| compound | space group | system | method | remark | result | experiment |
|---|---|---|---|---|---|---|
| Co2PtPdCuSi | P-4m2, No. 115 | superlattice period 2 + 2 | PBEsol | - | density of states within about 0.4 eV of the Fermi level 1.025 states/eV per atom; spin polarisation near the Fermi level -62.77 %; largest spin moment on one atom 1.873 μB | - |
| rock salt lead telluride | Fm-3m, No. 225 | - | TPSS | - | computed band gap 0.85 eV | band gap 0.19 eV (rock salt, 4 K, earlier experiment) |
| K2Rh2SeS3 | Cm, No. 8 | - | PBEsol | - | hole mass (harmonic mean over directions) 1.269 m_e | - |
| CoSe (cobalt(II) selenide) | - | two-dimensional crystal, two monolayers stacked with a 180° twist, selenium above cobalt | EV93 | - | density of states within about 0.2 eV of the Fermi level 0.894 states/eV per atom | - |
| Y4N | C2/c, No. 15 | - | vdW-DF-cx | doubtful: it includes the strain energy of another functional's geometry | energy of formation -0.60 eV/atom | - |
| Hf3Zr3CN | P3, No. 143 | superlattice period 1 + 1 | PBEsol | - | energy of formation -0.75 eV/atom | - |
| ErHCl | - | sheet | MACE-MPA-0 (machine-learned potential) | doubtful: it includes the strain energy of another functional's geometry | energy of formation -1.45 eV/atom | - |
| ScTiGa | P4/nmm, No. 129 | - | AM05 | - | density of states within about 0.4 eV of the Fermi level 1.098 states/eV per atom | - |
| YScAu2Cd2 | P4mm, No. 99 | superlattice period 4 + 4 | PBEsol | - | volume 20.3 Å³/atom | - |
| NiSiGe | P4/mmm, No. 123 | superlattice period 2 + 2 | MVS | - | computed band gap 0.00 eV | - |
| Cs2BiSbS4 | R3m, No. 160 | superlattice period 1 + 1 | HSE06 | - | energy of formation -0.71 eV/atom | - |
| ordered Cr2Al0.5Ga0.5 | P4/nmm, No. 129 | superlattice period 2 + 2 | rSCAN | - | density of states within about 0.4 eV of the Fermi level 0.722 states/eV per atom | - |